ZnCd<sub>3</sub>Se<sub>4</sub> (Cmmm)
functional: AM05
volume: 22 Å^3/atom

Ni<sub>3</sub>Co<sub>4</sub>Mn (P-4m2), +2% uniaxial strain along [001]
functional: DFT-PBE
volume: 11 Å^3/atom

WTaS<sub>3</sub>Se (P3m1)
functional: PBE+D3(BJ)
volume: 19 Å^3/atom

hexagonal close-packed strontium
functional: DFT-PBEsol
volume: 52 Å^3/atom
measured: Sr (Fm-3m): volume = 56.32 Å³/atom (diffraction)

GeZr<sub>2</sub>TiO<sub>8</sub> (Pmm2)
functional: DFT (LDA)
volume: 10 Å^3/atom

cryolite-type Na3ScCl6, (001) biaxial strain, ε = -0.8%
functional: PET-OMAD-S (machine-learned potential)
volume: 23 Å^3/atom

delafossite copper aluminum dioxide (R-3m)
functional: DFT-PBEsol
volume: 10 Å^3/atom
measured: volume = 10.04 Å³/atom (diffraction)

L12 Rh<sub>3</sub>Hf
functional: SCAN
volume: 15 Å^3/atom
measured: volume = 14.96 Å³/atom (diffraction)